* ZnAl₂SnN₄ (I4̄2m, tetragonal): optPBE-vdW bulk modulus 160 GPa
* Sr₄CaHg (P4/mmm, tetragonal): DFT-HSE06 bulk modulus 15 GPa
* TlSbF₆ (R3̄, rhombohedral): DFT-r2SCAN bulk modulus 22 GPa
* wurtzite InP (P6₃mc, hexagonal): DFT-r2SCAN bulk modulus 68 GPa; vs lab value: InP (zincblende, F-43m): bulk modulus 71.1 GPa (ultrasonic)
* MgZn3SSe3 (P3m1): DFT-r2SCAN bulk modulus 63 GPa
* Ba₄Au₂BiP (Pmmm, orthorhombic): PET-OMat-S+D3(BJ) (machine-learned potential) bulk modulus 35 GPa
* Sr4SiGe3 (Cm): DFT-PBEsol bulk modulus 44 GPa
* BaLuTe₂H (P4/mmm, tetragonal): DFT-PBEsol bulk modulus 45 GPa
* HfSi₅N₈ (F4̄3m, cubic): DFT-PBEsol bulk modulus 275 GPa
* In₄Al₃PAs₆ (R3m, rhombohedral): SevenNet-0 (machine-learned potential) bulk modulus 54 GPa
* Sr₃As₂ (P3̄m1, trigonal): DFT-r2SCAN (remark: doubtful: it relaxed to a cell whose proportions differ from the given one's by over 8%) bulk modulus 27 GPa
* BaGa2PbO6 (R-3): SevenNet-0 (machine-learned potential) bulk modulus 88 GPa
* In₄SSe₅ (C2/m, monoclinic): PET-OMAD-S (machine-learned potential) bulk modulus 41 GPa
* CO₂ (R3̄m, rhombohedral): DFT (LDA) bulk modulus 15 GPa; vs lab value: CO2 (I, Pa-3): bulk modulus 6 GPa (high-pressure phase, zero-pressure value)
* Np (Im3̄m, cubic): LDA+SOC bulk modulus 206 GPa; vs lab value: Np (Pnma): bulk modulus 118 GPa (295 K, energy-dispersive X-ray diffraction in a diamond anvil cell to 52 GPa)
* RbBeP (P63/mmc): DFT-HSE06 bulk modulus 46 GPa
* Nb₂Ni (Fmmm, orthorhombic): DFT-r2SCAN bulk modulus 191 GPa
* NaGeP (R3m, rhombohedral): DFT-PBEsol bulk modulus 43 GPa
* Gd2Pt5Si2 (P4/mmm): DFT-r2SCAN bulk modulus 162 GPa
* InTlF₆ (R3̄, rhombohedral): DFT-PBEsol bulk modulus 20 GPa
* K₂HfPoO₆ (Fm3̄m, cubic): DFT-PBEsol bulk modulus 147 GPa
* CdLa₂MnO₆ (R3̄, rhombohedral): DFT-PBEsol bulk modulus 146 GPa
* Cr4RhPt (F-43m): PET-OMat-S (machine-learned potential) bulk modulus 228 GPa
* ScRhGaAl₄ (P4/mmm, tetragonal): PET-OMat-S (machine-learned potential) bulk modulus 97 GPa
* LiSb₃O₄Br₂ (Amm2, orthorhombic), constrained to the LiSb₃O₄Cl₂ lattice: DFT-r2SCAN bulk modulus 75 GPa
* Y₃PdNiCuAl₃ (P6̄, hexagonal): SevenNet-0 (machine-learned potential) bulk modulus 87 GPa
* TiTaCo₄Ni₂ (Pmm2, orthorhombic): PET-OMat-S (machine-learned potential) bulk modulus 211 GPa
* SmMn₂Sn₂ (I4/mmm, tetragonal): SevenNet-0 (machine-learned potential) (remark: not the ground state) bulk modulus 61 GPa
* Xe (Fm3̄m, cubic): PET-OMat-S+D3(BJ) (machine-learned potential) bulk modulus 3 GPa; vs lab value: Xe (solid, Fm-3m): bulk modulus 3.6 GPa (low-temperature solid)
* Cu₂ZnSnSe₂Te₂ (P1, triclinic), P1 configuration, 50% heteroatomic pairs: PET-OMat-S (machine-learned potential) bulk modulus 48 GPa
* Zn3Hg2STe4 (R3m): DFT-r2SCAN bulk modulus 47 GPa
* La2Se2HF (P-6m2): DFT-PBEsol bulk modulus 83 GPa